At the PBEsol+SOC level, alpha-Sn [Fd-3m, cubic] (remark: doubtful) shows a density of states within about 0.2 eV of the Fermi level of 0.080 states/eV per atom. At the r2SCAN level, NbAlC<sub>2</sub> [P3m1, trigonal] shows a bulk modulus of 142 GPa. Experiment gives unstrained SiC (zincblende, F-43m) an electron mass of 0.31 m_e. According to PBEsol, 3C-SiC [F-43m, cubic] (uniaxial strain ∥ [001]: -1%) (remark: doubtful: the result may have an error that comes from the set-up or the analysis) has a mean electron effective mass of 0.29 m_e. At the PBEsol level, Ni3Y2S2 [R-3m] (remark: without LO-TO splitting) shows a highest zone-center phonon frequency of 359 cm-1. According to r2SCAN, Pb<sub>2</sub>SnS<sub>3</sub> [I4/mmm, tetragonal] has a volume of 26.0 Å³/atom. At the LDA level, ordered Hf<sub>0.5</sub>Ti<sub>0.5</sub>N [R3m, rhombohedral] shows a density of states within about 0.2 eV of the Fermi level of 0.380 states/eV per atom and a mean Fermi velocity of 4.835 10⁵ m/s. According to r2SCAN, LiZnGe [P6<sub>3</sub>mc, hexagonal] has a resistivity times mean free path, ρλ (along c) of 6.308 10⁻¹⁶ Ω m². According to PBEsol, cubic ScF<sub>3</sub> (remark: doubtful) has a mean electron effective mass of 1.55 m_e. At the PBEsol level, ordered Mg<sub>0.5</sub>Cd<sub>0.5</sub>S [P-4m2, tetragonal] ((001) in-plane biaxial strain of +3%) shows a lowest optical phonon at the zone centre (negative if imaginary) of 88.25 cm⁻¹, a mean lattice thermal conductivity at 300 K of 11.34 W/(m K), a lattice thermal conductivity across the c axis at 300 K of 12.61 W/(m K), a lattice thermal conductivity along the c axis at 300 K of 8.806 W/(m K) and a mean lattice thermal conductivity at 300 K with a single isotope of each element of 11.70 W/(m K). According to PBEsol, CaZn<sub>2</sub>Sb<sub>2</sub> [P-3m1, trigonal] (under 3 GPa pressure) has a lowest optical phonon at the zone centre (negative if imaginary) of 45.04 cm⁻¹. At the LDA level, Si2N2O [Cmc21] (at 4 GPa) (remark: doubtful) shows a hole mass (harmonic mean over directions) of 3.315 m_e. At the PBEsol level, BeZnSeTe [P3m1, trigonal] ((0001) in-plane biaxial strain of -1%) shows a shear modulus (Hill average) of 34.43 GPa, a Young's modulus (Hill average) of 88.25 GPa, an elastic constant C11 of 117.2 GPa, an elastic constant C12 of 46.48 GPa and an elastic constant C13 of 33.94 GPa. When unstrained LaB6 (CaB6 type, Pm-3m) is measured, the resistivity is 15 μΩ cm. According to PBEsol, LaB<sub>6</sub> [Pm-3m, cubic] ((001)-plane biaxial strain: -2.4%, cell clamped out of plane) has a phonon-limited resistivity at 300 K of 5.6 μΩ cm. At the PBEsol level, CdCS<sub>3</sub> [R-3c, rhombohedral] shows an elastic Debye temperature of 277.9 K. According to PBEsol, NiAs-type SnCu (+2% [0001] uniaxial strain, lateral dimensions fixed) has a phonon-limited resistivity at 300 K of 5.9 μΩ cm. According to PBEsol, LiNiBC [P4/nmm, tetragonal] (lattice parameters set to YNiBC values) has a mean distance to the nearest neighbour of 1.781 Å and a mean distance from the Li site to its 5 nearest neighbours of 2.472 Å. According to r2SCAN, TiTaC<sub>2</sub> [I4<sub>1</sub>/amd, tetragonal] has a volume of 10.6 Å³/atom. According to spline MEAM (force field), body-centered cubic Mo ((001) in-plane biaxial strain of -0.8%) has an energy relative to the unstrained cell of 3.035 meV/atom and a mean in-plane stress, positive in tension of -3.870 GPa. At the mBJ level, AlBNAs [R3m, rhombohedral] (under 6 GPa pressure) shows a calculated smallest direct gap of 1.606 eV. Experimentally, ZnTe (F-43m) has a shear modulus of 23.5 GPa, a Young's modulus of 61 GPa (literature aggregate value), a C11 of 71.3 GPa (300 K), a C12 of 40.7 GPa (300 K) and a C44 of 31.2 GPa (cubic). According to PBEsol, ZnTe [F-43m] has a shear modulus (Hill average) of 24.48 GPa, a Young's modulus (Hill average) of 63.31 GPa, an elastic constant C11 of 72.23 GPa, an elastic constant C12 of 40.46 GPa, an elastic constant C44 of 32.71 GPa and a highest zone-centre vibration of the computed cell of 184.0 cm⁻¹. At the LDA level, B2 MgAg [Pm-3m] shows a density of states within about 0.2 eV of the Fermi level of 0.268 states/eV per atom and a mean Fermi velocity of 12.82 10⁵ m/s. In experiments on Cu3Sn (Pmmn), the bulk modulus is 113.8 GPa (ultrasonic pulse-echo). At the PET-OMAD-S (machine-learned potential) level, Cu<sub>3</sub>Sn [Pm-3m, cubic] shows a bulk modulus of 113 GPa. Experiment gives BP (zincblende, F-43m) at ambient pressure an electron mass of 0.67 m_e (300 K). At the PBEsol level, zinc-blende BP (under 2 GPa pressure) shows a mean electron effective mass of 0.31 m_e. At the PBE+D4 level, cubic BAs ((001) in-plane biaxial strain of -1.5%) shows a mean electron effective mass of 0.29 m_e. According to LDA, InAl2P2N [I-4m2] has a mean electron effective mass of 0.09 m_e. At the PBE level, InB<sub>3</sub>P<sub>4</sub> [P-43m, cubic] shows a formation energy of 0.06 eV/atom. Experimentally, GaP0.75As0.25 (alloy, F-43m) has a band gap of 2.12 eV (300 K, indirect, single-crystal epitaxial film, optical measurement). According to HSE06, Ga4P3As [R3m] has a calculated band gap of 2.04 eV. When unstrained SnO2 (P42/mnm) is measured, the volume is 11.91 Å³/atom (diffraction). At the PBEsol level, rutile SnO<sub>2</sub> [P4<sub>2</sub>/mnm, tetragonal] ((001) in-plane biaxial strain of -3%) shows a volume of 11.8 Å³/atom. At the PET-OMAD-S (machine-learned potential) level, LiGaAl [P63/mmc] shows a lowest optical phonon at the zone centre (negative if imaginary) of 31.46 cm⁻¹. In experiments on BaCu2S2 (I4/mmm), a = 3.91 Å. According to r2SCAN, tetragonal BaCu<sub>2</sub>S<sub>2</sub> has a lattice constant a of 3.887 Å, a lattice constant c of 12.64 Å, a density of 5.714 g/cm³ and a mean distance to the nearest neighbour of 2.565 Å. At the Tersoff (force field) level, ordered Ge<sub>0.25</sub>Si<sub>0.75</sub> [P3m1, trigonal] ((0001) in-plane biaxial strain of -1.6%) shows a volume of 20.2 Å³/atom. At the PBEsol level, HfMg2B6 [R-3m] shows a density of 5.612 g/cm³, a mean distance to the nearest neighbour of 2.004 Å, a lattice constant a of 5.360 Å, a lattice constant c of 10.42 Å, a mean distance from Mg to its 12 nearest neighbours of 2.494 Å and a mean distance from Hf to its 12 nearest neighbours of 2.487 Å.